DFT results

- InPS4 [I-4, no. 82], +1% uniaxial strain along [001]: HSE06 calculated lowest direct bandgap 3.651 eV; vs measured: unstrained InPS4 (I-4): band gap 3.44 eV
- chalcopyrite zinc silicon nitride, at 2.5 GPa: HSE06 calculated lowest direct bandgap 4.832 eV
- ZnHfN2 [I-42d], +0.8% biaxial strain in the (001) plane: r2SCAN+D3(BJ) calculated lowest direct bandgap 3.126 eV
- Cu4Zn2Si2Se5S3 [P1, no. 1], +2.25% shear strain between [001] and [100]: GW (G0W0@HSE06) calculated lowest direct bandgap 2.178 eV
- AgCuIn2Se4 [I-4]: HISS calculated lowest direct bandgap 1.348 eV; vs measured: AgCuIn2Se4 (alloy, I-42d): band gap 1.14 eV (film, optical absorption)
- germanium disulfide [Fdd2, no. 43], +1.5% shear strain between [001] and [010]: PBE0 calculated lowest direct bandgap 4.398 eV
- La4S2TeSeH4 [C2/m], +2.4% biaxial strain in the (001) plane: HSE06 calculated lowest direct bandgap 2.896 eV
- BaSiP2O8 [C2/m, no. 12], at 1.5 GPa: HSE06 calculated lowest direct bandgap 7.566 eV
- Na3TeF [Pm-3m]: PBEsol calculated lowest direct bandgap 2.459 eV
- Ag2SnPbBr6 (silver tin lead bromide) [Cm, no. 8], -1% biaxial strain in the (001) plane: LDA calculated lowest direct bandgap 2.032 eV
- InGa5Sb3As3 [P3m1]: HSE12 calculated lowest direct bandgap 0.331 eV
- RbC2N2Br [C2/m, no. 12], -2.25% biaxial strain in the (001) plane: HSE06 calculated lowest direct bandgap 6.711 eV
- Al4PAs2Sb [R3m, no. 160]: PBEsol calculated lowest direct bandgap 0.606 eV
- rhombohedral potassium niobate: r2SCAN0 calculated lowest direct bandgap 5.766 eV
- MgPbF6 [Fm-3m]: HSE06 calculated lowest direct bandgap 5.297 eV
- GeTiN2O [I4mm]: PBEsol calculated lowest direct bandgap 1.015 eV
- YGa3Al2N6 (yttrium gallium aluminum nitride) [P-4m2, no. 115]: HSE06 calculated lowest direct bandgap 2.924 eV
- boron triiodide [P63/m, no. 176]: HSE06+D3 calculated lowest direct bandgap 4.037 eV
- HfZr4Se10 [P-3m1]: HSE06 calculated lowest direct bandgap 1.814 eV
- InGa2Al3Sb6 (indium gallium aluminum antimonide) [Pmm2, no. 25]: LDA calculated lowest direct bandgap 0.510 eV
- chalcopyrite ZnSiSb2, +1% biaxial strain in the (100) plane, other dimensions held: PBEsol+D3(BJ) calculated lowest direct bandgap 0.399 eV
- CdZn2S3 (cadmium zinc sulfide) [I-4m2, no. 119], +3% biaxial strain in the (001) plane, other dimensions held: HSE06 calculated lowest direct bandgap 2.591 eV
- Cs2OsO2F4 [C2/m, no. 12], +2.4% uniaxial strain along [001], other dimensions held: AM05 calculated lowest direct bandgap 1.253 eV
- SnCd4Se5 (tin cadmium selenide) [I-4, no. 82]: B3LYP calculated lowest direct bandgap 2.499 eV
- ZrSiC2 [P3m1, no. 156], -2.4% biaxial strain in the (0001) plane: r2SCAN0 calculated lowest direct bandgap 1.777 eV
- MgCd2SSe2 [P3m1, no. 156]: PBE0 calculated lowest direct bandgap 2.440 eV
- Bi3SbS4Br4 [P1, no. 1]: B1WC calculated lowest direct bandgap 2.477 eV
- CsRbSbF5 [Amm2, no. 38], +1.6% biaxial strain in the (100) plane: MS2 calculated lowest direct bandgap 5.052 eV
- SrO3 (strontium oxide) [Aea2, no. 41], +4.5% shear strain between [100] and [010]: M11 calculated lowest direct bandgap 10.19 eV
- LiCaCoH6 (lithium calcium cobalt hydride) [F-43m, no. 216], -1% biaxial strain in the (110) plane: PBE0 calculated lowest direct bandgap 5.258 eV
- cadmium sulfide [P42/mnm, no. 136], -3.6% uniaxial strain along [110]: WC calculated lowest direct bandgap 1.013 eV; vs measured: unstrained CdS (wurtzite, P63mc): band gap 2.42 eV (at Γ)
- RbLi2SbBr6 [R-3, no. 148], -0.8% biaxial strain in the (0001) plane: DSH calculated lowest direct bandgap 5.019 eV